Simulation summary

Li8Te3O (Pm-3m) by DFT-r2SCAN => average volume per atom 18.7 Å3/atom
hcp magnesium metal by DFT-r2SCAN => average volume per atom 22.4 Å3/atom [measured: volume = 23.79 Å³/atom (diffraction)]
ordered Ga<sub>0.5</sub>Al<sub>0.5</sub>N (R3m) by DFT-PBE => average volume per atom 11.4 Å3/atom
β-mercuric sulfide by PET-OMAD-S (machine-learned potential) => average volume per atom 25.3 Å3/atom [measured: volume = 25.05 Å³/atom (diffraction)]